MACE-MPA-0 (machine-learned potential) gives Ru2PtCu4Al3 [P3m1] a formation energy of 0.00 eV per atom.
HSE06 gives CsRhS2 [R3m] a bulk modulus of 70 GPa.
SevenNet-0 (machine-learned potential) gives Na2MgCuF6 [R3] a formation energy of -2.56 eV per atom.
PBEsol gives YPdGa [P-62m] (-1.6% biaxial strain in the (0001) plane) a V/N of 18.8 Å³/atom.
LDA gives Mo2Se3Te [R3m] an electron effective mass m* of 0.78 m_e.
PBEsol gives Mg2GeO4 [Fd-3m] (at 7.5 GPa) a V/N of 9.7 Å³/atom. When Mg2GeO4 (Fd-3m) at ambient pressure is measured, the volume is 10.01 Å³/atom (diffraction).
r²SCAN+rVV10 gives VGaF3 [Pm-3m] (+1% biaxial strain in the (001) plane) a V/N of 14.0 Å³/atom.
HSE06 predicts that Si4H8N2S2 [C2/c] (-3% biaxial strain in the (100) plane, other dimensions held) has a calculated minimum direct band gap of 4.803 eV.